Simulation summary

When CuO (monoclinic tenorite, C2/c) is measured, the highest zone-centre phonon is 633.5 cm⁻¹ (powder, in situ Raman). We ran r2SCAN meta-GGA on trigonal CuO in #156 (remark: doubtful: a missing or small moment may come from starting with too little spin, or none; without LO-TO splitting) and found that its ω_max(Γ) is 504 cm^-1.
When tetragonal HfZrN2O in #107 is calculated with r2SCAN0, the computed smallest valence-to-conduction band gap at the same k-point is 4.263 eV.
When monoclinic HfMoSn2S8 in #12 (under biaxial strain of +0.75% in the (010) plane) is calculated with r2SCAN meta-GGA, the mean atomic volume is 23.4 Å³ per atom.
When orthorhombic WMoIrPt in #47 is calculated with r2SCAN meta-GGA, the heat of formation is -0.28 eV/atom.
We ran DFT (PBEsol) on HfAlC2 in P4/mmm (+1.2% uniaxial strain along [001]) and found that its lowest optical phonon frequency at Γ (imaginary shown as negative) is 130.8 cm^-1.
We ran DFT-LDA on BaSrLa2I10 in C2 (remark: doubtful: it includes the strain energy of another functional's geometry) and found that its heat of formation is -1.94 eV/atom.
When Sc2ZnSnN4 in Pm is calculated with HSE06 hybrid DFT, the computed bandgap is 2.01 eV.
When ZnSnBi2 in I-42d is calculated with DFT (PBEsol), the mean atomic volume is 34.1 Å³ per atom.
When monoclinic ZrW2S5Se in #8 (at 1.5 GPa) is calculated with rVV10, the mean atomic volume is 20.0 Å³ per atom.
When triclinic Au2P2SeS3 in #1 is calculated with HSE06+D3(BJ), the mean atomic volume is 21.0 Å³ per atom.
When rhombohedral RbBiSeTe in #160 is calculated with HSE06 hybrid DFT, the computed bandgap is 1.70 eV.
We ran HSE06 hybrid DFT on rhombohedral Al2B5N6P in #160 (under biaxial strain of +1.5% in the (0001) plane) and found that its computed bandgap is 0.58 eV.
When monoclinic In4AlGaN6 in #6 (ε = +2% along [100], all other strain components zero) is calculated with HSE06 hybrid DFT, the computed smallest valence-to-conduction band gap at the same k-point is 1.140 eV, the strain-induced change in total energy is 4.775 meV atom⁻¹ and the σ_uniaxial (tensile > 0) is 5.487 GPa.
When TiRh2Li in P4/mmm is calculated with LDA (VWN)+SOC, the density of electronic states g(E) within roughly 0.2 eV on either side of the Fermi level is 0.422 states/eV per atom and the mean Fermi velocity ⟨vF⟩ is 5.527 10⁵ m/s.
We ran HSE06+BSE on TlLiZn3O4 in Cm and found that its n_BSE(589 nm) is 2.499.
When monoclinic In3GaAsN2Sb in #8 is calculated with rVV10 (remark: doubtful: it includes the strain energy of another functional's geometry), the ΔH_mix relative to In3GaAs3Sb (Cm) and In3GaN3Sb (Cm) is -10.12 meV atom⁻¹.
When trigonal Cs3FCl2 in #164 is calculated with DFT (PBEsol) (remark: doubtful: two programs disagree under PBEsol; without LO-TO splitting), the ω_max(Γ) is 176 cm^-1.
We ran AM05 on tetragonal Pd2AgGa in #123 and found that its density of electronic states g(E) within roughly 0.4 eV on either side of the Fermi level is 0.298 states/eV per atom.
When tetragonal K2N3I in #127 is calculated with DFT (PBEsol), the mean atomic volume is 23.1 Å³ per atom.
When Ti2SSe3 in Pm (+3% uniaxial strain along [100], other dimensions held) is calculated with r2SCAN+D3(BJ), the lowest optical phonon frequency at Γ (imaginary shown as negative) is -65.67 cm^-1.
We ran PET-OMat-S (machine-learned potential) on rhombohedral Ba2ZnCuAl6 in #166 and found that its C11 is 58.25 GPa, its C12 is 62.73 GPa, its C13 is 28.98 GPa, its C33 is 98.47 GPa and its C44 is 22.42 GPa.
When Ba2CaS3 in P-3m1 is calculated with r2SCAN meta-GGA, the mean atomic volume is 29.6 Å³ per atom.
We ran WC on Rb3Sc2AlSb3H3 in R3 and found that its mean atomic volume is 28.8 Å³ per atom.
We ran HSE12s on GaBAsSb in Pmm2 (at 6 GPa) and found that its density of electronic states g(E) within roughly 0.2 eV on either side of the Fermi level is 0.011 states/eV per atom.